Benchmark for orthorhombic Na2CrO4 (Cmcm)

Volume. Calculations give 14.36 Å³/atom with PBE+U, 14.35 Å³/atom with GGA-PBE, 14.1 Å³/atom with revTPSS and 14.32 Å³/atom with PET-OMat-S (machine-learned potential). Experiment gives 13.84 Å³/atom (diffraction).

Cohesive energy. Calculations give 4.65 eV/atom with GGA-PBE. Measurements give 2950.1 kJ/mol, or 4.368 eV per atom (298 K).

Density. Calculations give 2.68 g/cm³ with PBE+U, 2.73 g/cm³ with revTPSS and 2.68 g/cm³ with GGA-PBE. In the lab it is 2.723 g/cm³ (given as specific gravity).

Formation energy. Calculations give -1.894 eV/atom with revTPSS, -1.963 eV/atom with GGA-PBE and -2.024 eV/atom with PBE+U. Experiment gives -1334 kJ/mol, or -1.975 eV/atom (formation enthalpy, 298 K), -319.8 kcal/mol, or -1.981 eV/atom (formation enthalpy, 298 K), -1342 kJ/mol, or -1.987 eV/atom (formation enthalpy, 298 K, Barin's thermochemical tables) and -317.6 kcal/mol, or -1.967 eV/atom (formation enthalpy, 298 K).